Calculated properties

| Compound | Space group | Case | Theory | Remark | Enthalpy of formation [eV atom⁻¹] | measured |
|---|---|---|---|---|---|---|
| B2NSb | P-6m2 | - | LDA | doubtful: it includes the strain energy of another functional's geometry | 1.57 | - |
| CoNi6PtSi4 | #6 | - | GGA-PBE | - | -0.54 | - |
| W2MoO9 | P4/mmm | - | LDA | doubtful: it includes the strain energy of another functional's geometry | -2.37 | - |
| FH2Sc | #123 | - | SCAN | - | -1.60 | - |
| ordered Sc0.5Al0.25Ga0.25N | #2 | P-1 ordering, 60% unlike pairs | GGA-PBEsol | doubtful: it includes the strain energy of another functional's geometry | -1.34 | - |
| MoNTa | #129 | - | r2SCAN+rVV10 | - | -0.94 | - |
| marcasite-type FeSe2 | Pnnm | - | PBE+D3(BJ) | - | -0.45 | formation enthalpy = -108.7 kJ/mol (powder, 298.15 K, assessed thermochemical data) |
| PbSe3Zn2 | #71 | - | MACE-MPA-0 (machine-learned potential) | - | -0.40 | - |